Computed values

Q: What does SCAN give for LaRu3Si2 (#191) (at the lattice parameters of ThRu3Si2)?
A: The calculated electronic band gap is 0.00 eV.
Measurements on unstrained LaRu3Si2 (phase not stated) find a band gap of 0 eV (a metal, no gap).

Q: What does PBEsol give for Ga2AlN3 (#8) (uniaxial [100] strain of -1.5%)?
A: The maximum first-shell bond length around gallium is 1.957 Å and the mean transverse strain ε_trans is 0.382 %.

Task: estimate the PBEsol result for PtFe (Pm-3m) (on the lattice of CoFe) (remark: doubtful; without LO-TO splitting).
Answer: maximum zone-center phonon frequency (no LO-TO splitting) 301 cm⁻¹

Task: estimate the PBE result for BaBPF10 (#189) (+1.5% isotropic strain within the (0001) plane).
Answer: electron effective mass m* 0.71 m_e

Q: What does LDA give for K5SeCl3 (#189)?
A: The calculated electronic band gap is 0.58 eV.

Q: What does PBE give for NbTi3Si4 (#47) ((100) in-plane biaxial strain of +1.5%, no out-of-plane cell relaxation)?
A: The mean nearest-neighbour distance is 2.623 Å, the shortest bond length from Si to its first coordination sphere is 2.606 Å and the maximum first-shell bond length around silicon is 2.971 Å.

Task: estimate the PET-MAD-S 1.6 (machine-learned potential) result for ordered Hf0.5Zr0.5WMo (#44).
Answer: lowest optical-branch frequency at the BZ center (negative for an imaginary mode) 125.8 cm⁻¹

Task: estimate the PBE+U result for Cs2AgNiF6 (#166).
Answer: highest spin magnetic moment among all atomic sites 1.830 μB

Task: estimate the r2SCAN result for CrMn6SbO12 (C2/m).
Answer: magnetic moment 1.35 Bohr magnetons per atom

Task: estimate the HSE06@PBE result for WO3 (tungsten trioxide) (#129) (uniaxial [001] strain of +2.25%).
Answer: calculated electronic band gap 2.21 eV
In the lab, WO3 (P21/c) shows a band gap of 2.7 eV (n-type).

Q: What does rev-vdW-DF2 give for MoVP2Cl2 (P-6m2)?
A: The average volume per atom is 16.8 Å³/atom.

Task: estimate the CHGNet 0.3.0 (machine-learned potential) result for LuNi4Sn (#216) (+0.5% isotropic strain within the (001) plane).
Answer: average volume per atom 14.2 Å³/atom
Experiment gives unstrained LuNi4Sn (F-43m) a volume of 14.18 Å³/atom (diffraction).